DFT results

Ga₈RuU₂ (P4/mmm), uniaxial strain ε = +2.4% along [001] by GGA-PBEsol (remark: not the ground state; doubtful) → magnetic moment per atom 0.33 μB/atom
UAu2 (Cmmm), +2% biaxial strain in the (001) plane by DFT-LDA → volume 19.4 Å³/atom [measured: unstrained UAu2 (P-3m1): volume 20.30 Å³/atom (diffraction)]